Simulation summary

* Ru3PtPd2Si3 (No. 6), neutral platinum vacancy defect (VPt), supercell size: 36 atoms: r2SCAN+rVV10 electronic density of states near the Fermi level (within about 0.4 eV) 0.654 states/eV per atom
* V6MoFe (No. 200): SCAN+rVV10 electronic density of states near the Fermi level (within about 0.4 eV) 1.037 states/eV per atom
* Ta2Pd3 (No. 139): hybrid DFT (HSE06) calculated bandgap energy 0.00 eV
* MnFe5Pd2 (No. 65), cadmium-on-palladium substitution (CdPd), 1 out of 8: DFT (r2SCAN) length of lattice vector a 8.367 Å, b-axis lattice constant 8.489 Å, c lattice constant 3.000 Å, average bond length at the dopant site (14 nearest neighbors) 2.781 Å, volume change per atom 0.858 %
* FeCo3Ni (R3m), Mn substituting for Fe, 1 in 7: DFT (PBEsol) (remark: doubtful) electronic density of states near the Fermi level (within about 0.4 eV) 1.220 states/eV per atom, spin polarization near the Fermi level -40.82 %, net spin magnetisation per cell 47.07 μB, largest atomic spin magnetic moment 2.569 μB
* Cs2PuO2Cl4 (No. 12), (001) slab, 11.8 Å thin film: DFT (r2SCAN) largest atomic spin magnetic moment 2.254 μB
* Al8P7As (No. 38), neutral aluminum vacancy defect (VAl) (site 5 of 6), 32-atom supercell, elemental reference states: MACE-MPA-0+D3(BJ) (machine-learned potential) (remark: doubtful: the cell, or its vacuum, may be too small for this result) defect formation enthalpy ΔH_f 4.24 eV
* CsCuCdSe2 (No. 67): DFT (LDA) atomic volume 27.4 A^3/atom
* LaGa3 (No. 12): PET-OMAD-S (machine-learned potential) E_form -0.57 eV per atom
* ScGeSe3 (No. 36): r2SCAN+rVV10 atomic volume 23.9 A^3/atom
* W4C3 (No. 139), phosphorus-on-carbon substitution (PC) (site 2 of 2), 1 out of 15: DFT (PBEsol) substitution energy E_sub 1.72 eV
* MgZn5O6 (No. 3): PBEsol+D3(BJ) calculated largest spacing between adjacent energy levels near the Fermi level 1.196 eV, calculated energy gap between occupied and unoccupied states 1.196 eV
* PdCu2 (No. 139), (001) slab, 4.5 Å thin film: hybrid DFT (HSE06) calculated bandgap energy 0.00 eV
* α-Fe: LDA (VWN) electronic density of states near the Fermi level (within about 0.4 eV) 1.013 states/eV per atom, spin polarization near the Fermi level 32.96 %, largest atomic spin magnetic moment 2.084 μB [experiment: ordered moment 2.22 μB (bcc, for Fe, polarised neutron diffraction)]
* tetragonal YC2, lutetium-on-yttrium substitution (LuY), 1 out of 8: hybrid DFT (HSE06) substitution energy E_sub 0.25 eV
* Sc2HfGa, thin (110)-oriented layer, approximately 9 Å thick, indexed in the unit cell of the ordered structure: vdW-DF3-opt2 electronic density of states near the Fermi level (within about 0.2 eV) 1.255 states/eV per atom
* NaInO2 (No. 166): DFT (PBEsol) length of lattice vector a 3.245 Å, c lattice constant 16.39 Å, crystallographic density D_x 5.660 g cm⁻³, mean NN distance 2.267 Å, mean bond length at the In site for 6-fold coordination 2.210 Å [experiment: a = 3.235 Å (rhombohedral delafossite, hexagonal setting)]
* Pt5Se6Te4 (P3m1), P substituting for Se (site 4 of 6), 1 in 18: r2SCAN+D3(BJ) electronic density of states near the Fermi level (within about 0.4 eV) 0.266 states/eV per atom
* SnSi5C4Ge2 (No. 25), neutral germanium on the tin site (GeSn), 48-atom supercell, elemental reference states: rMS-RPBEl (remark: doubtful: it includes the strain energy of another functional's geometry) defect formation enthalpy ΔH_f -0.86 eV
* TiVAl2 (No. 123): rMS-RPBEl electronic density of states near the Fermi level (within about 0.4 eV) 0.716 states/eV per atom
* CrMn2AuN (No. 3), arsenic-on-gold substitution (AsAu), 1 out of 6: DFT (r2SCAN) (remark: doubtful) substitution energy E_sub 0.56 eV
* MnCu3Al6 (No. 156), (11-20) slab, 4.1 Å thin film: hybrid DFT (HSE06) spin polarization near the Fermi level -11.05 %, largest atomic spin magnetic moment 4.239 μB
* CaRhIrSn2 (P4/nmm): DFT (r2SCAN) atomic volume 21.5 A^3/atom
* VRuCoGa (No. 216): DFT (PBEsol) E_form -0.34 eV per atom